DFT results

compound & symmetry & system & functional & remark & result & experiment \\
\hline
CeZn$_5$ & P6/mmm, no. 191 & under biaxial strain of +2.4% in the (11-20) plane & r2SCAN & - & largest atomic spin magnetic moment 0.937 μB & - \\
CrPSe$_4$ & - & free-standing 2D crystal & PBEsol & - & largest atomic spin magnetic moment 2.799 μB & - \\
Bi2FeAlO6 & C2/m & at 8 GPa & PBE & doubtful & largest atomic spin magnetic moment 1.578 μB & - \\
Mn$_2$ZnS$_3$ & Immm, no. 71 & +1.5% [001] uniaxial strain & HSEsol & not the ground state & largest atomic spin magnetic moment 4.360 μB & - \\
Ti$_4$Fe$_2$In$_5$ & P2/m, no. 10 & - & PBE & - & largest atomic spin magnetic moment 0.000 μB & - \\
CoCu3Al5 & P2/m & at 6 GPa & PBEsol & doubtful & largest atomic spin magnetic moment 0.066 μB & - \\
NaFeSn$_2$O$_6$ & C2/c, no. 15 & under biaxial strain of +1.6% in the (001) plane & PBEsol & not the ground state & largest atomic spin magnetic moment 3.979 μB; E(ε) − E(0) 1.724 meV atom⁻¹; average in-plane stress (tensile positive) 1.409 GPa & - \\
cubic Co$_3$O$_4$ & - & pressure: 8 GPa & PBEsol & doubtful & largest atomic spin magnetic moment 2.117 μB & Co3O4 (spinel, Fd-3m) at ambient pressure: ordered moment = 3.26 μB (powder, for Co, 4.2 K, neutron diffraction) \\
TiWNi$_2$ & P4/mmm, no. 123 & - & WC & doubtful & largest atomic spin magnetic moment 0.010 μB & - \\
SbFeO$_2$F$_2$ & C2/c, no. 15 & - & r2SCAN & - & largest atomic spin magnetic moment 4.162 μB & - \\
orthorhombic perovskite CsEuBr$_3$ & - & - & PBE+U & - & largest atomic spin magnetic moment 6.740 μB & - \\
TlMnPO4 & P21/c, #14 & - & r2SCAN & - & largest atomic spin magnetic moment 4.540 μB & - \\